Volume, by material and method

10H-SiC (P3m1): calculated: DFT-LDA 10.14 Å³/atom; HSE06+D3 10.06 Å³/atom; r2SCAN meta-GGA 10.33 Å³/atom; GGA-PBE 10.5 Å³/atom; HSE06 hybrid DFT 10.28 Å³/atom | measured: 10.34 Å³/atom (diffraction)
C6H8N2 (P21/c): calculated: PET-MAD-S 1.6+D3(BJ) (machine-learned potential) 8.642 Å³/atom; HSE06+D3 8.901 Å³/atom; r2SCAN+D3(BJ) 8.53 Å³/atom; SevenNet-0+D3(BJ) (machine-learned potential) 8.489 Å³/atom; r2SCAN+rVV10 8.44 Å³/atom | measured: 9.22 Å³/atom (183 K, diffraction); 9.55 Å³/atom (294 K, diffraction)
Cs3La(N3)6 (P-1): calculated: r2SCAN meta-GGA 18.12 Å³/atom | measured: 19.03 Å³/atom (diffraction)
C4H6FN3Zn (I-42d): calculated: r2SCAN+rVV10 9.55 Å³/atom | measured: 9.76 Å³/atom (293 K, diffraction)
C5H7Cl3O (P21/c): calculated: r2SCAN+rVV10 11.83 Å³/atom | measured: 13.03 Å³/atom (190 K, diffraction)
C5H4CdN10 (P-1): calculated: r2SCAN+rVV10 11.11 Å³/atom | measured: 11.78 Å³/atom (298 K, diffraction)
Na2CoGeO4 (Pc): calculated: r2SCAN meta-GGA 13.28 Å³/atom; r2SCAN+U 13.35 Å³/atom; GGA-PBE 13.83 Å³/atom | measured: 13.38 Å³/atom (diffraction)
YbOBr (P4/nmm): calculated: r2SCAN meta-GGA 20.41 Å³/atom; GGA-PBE 22.55 Å³/atom; vdW-DF2 21.47 Å³/atom; HSE06+D3(BJ) 18.43 Å³/atom; r2SCAN+D3(BJ) 19.5 Å³/atom | measured: 19.84 Å³/atom (diffraction)